[HSE] CdZn2STe2 [P3m1], Cl substituting for S, 1 in 9: theoretical max. energy gap near EF = 1.452 eV, theoretical energy gap between occupied and unoccupied states = 0.000 eV
[HSE] In3AlAs2Sb2 [Pmm2], P substituting for Sb (next to 4 In), 1 in 8: theoretical max. energy gap near EF = 0.572 eV, theoretical energy gap between occupied and unoccupied states = 0.572 eV
[mBEEF] AuSbS2 [P-1], neutral S vacancy (site 1 of 2), 32-atom cell: theoretical max. energy gap near EF = 0.975 eV, theoretical energy gap between occupied and unoccupied states = 0.975 eV
[HSE] SnSb₂Te₄ [R3̄m], germanium atom occupying a tellurium lattice site (3-fold site), site fraction 1/16: theoretical max. energy gap near EF = 0.237 eV, theoretical energy gap between occupied and unoccupied states = 0.000 eV
[HISS] SnCaN₂ [I4̄2d]: theoretical max. energy gap near EF = 3.161 eV, theoretical energy gap between occupied and unoccupied states = 3.161 eV; vs measured: SnCaN2 (R-3m): band gap = 2.3 eV (UV-vis diffuse reflectance)
[r²SCAN] LiLa2FeO6 [R-3], Lu substituting for La, 1 in 8 (remark: not the ground state): theoretical max. energy gap near EF = 1.260 eV, theoretical energy gap between occupied and unoccupied states = 1.260 eV
[DD-RSH-CAM] TiGe₃O₈ [Pmmm]: theoretical max. energy gap near EF = 4.492 eV, theoretical energy gap between occupied and unoccupied states = 4.492 eV
[B3LYP] In3Ga2P4As [Cm], neutral In-on-Ga antisite (site 1 of 2), 30-atom cell: theoretical max. energy gap near EF = 1.869 eV, theoretical energy gap between occupied and unoccupied states = 1.869 eV
[HSE] CsCaMnCl6 [C2], neutral Cu interstitial, 27-atom cell: theoretical max. energy gap near EF = 2.115 eV, theoretical energy gap between occupied and unoccupied states = 0.777 eV, total spin magnetic moment of the cell = 15 μB, maximum local spin moment = 4.512 μB
[DD-RSH-CAM] silicon(IV) oxide (SiO₂) [P1], magnesium atom occupying a silicon lattice site (site 2 of 4), site fraction 1/8 (remark: doubtful): theoretical max. energy gap near EF = 6.034 eV; vs measured: undoped SiO2 (phase not stated): band gap = 9.0 eV (indirect)
[r2SCANh] FeCsF₄ [Pbcm] (remark: not the ground state): theoretical max. energy gap near EF = 2.993 eV, theoretical energy gap between occupied and unoccupied states = 2.993 eV, maximum local spin moment = 4.213 μB
[LDA] discandium trisulfide (Sc₂S₃) [Fddd], antimony atom occupying a scandium lattice site (site 1 of 2), site fraction 1/16: theoretical max. energy gap near EF = 0.861 eV, theoretical energy gap between occupied and unoccupied states = 0.861 eV; vs measured: undoped Sc2S3 (Fddd): band gap = 2.8 eV